Computed values

LiGaS2 (R-3m); PET-OMat-S (machine-learned potential); volume per atom 16.8 Å3/atom; vs experiment: LiGaS2 (Pna21): volume = 19.90 Å³/atom (diffraction)
Mg2GeSiO6 (Cc), uniaxial [010] strain of +2.4%; DFT (r2SCAN); calculated min. direct gap 4.406 eV
beta-silicon nitride, (0001) plane strained biaxially by -2.4%, remaining dimensions unchanged; RPBE; average ε∞ 4.174; vs experiment: unstrained Si3N4 (P63/m): electronic permittivity = 4
AgBiO2 (R-3m), +1% biaxial strain in the (0001) plane; PET-MAD-S 1.6+D3(BJ) (machine-learned potential); volume per atom 18.4 Å3/atom